DFT results

[r2SCAN+SOC] L12 CrPt3, +0.75% biaxial strain in the (001) plane: density of states within about 0.2 eV of the Fermi level = 1.214 states/eV per atom, largest spin moment on one atom = 3.227 μB, largest orbital moment on one atom, in size = 0.151 μB; vs experiment: unstrained CrPt3 (Pm-3m): ordered moment 2.88 μB (for Cr, polarized neutron diffraction)
[HSE06] LaCu2Al3 [P6/mmm]: density of states within about 0.2 eV of the Fermi level = 0.258 states/eV per atom
[BEEF-vdW] monoclinic VB3 [C2/m]: density of states within about 0.2 eV of the Fermi level = 0.187 states/eV per atom
[LDA] hexagonal SrCdSn [P6_3mc]: density of states within about 0.2 eV of the Fermi level = 0.107 states/eV per atom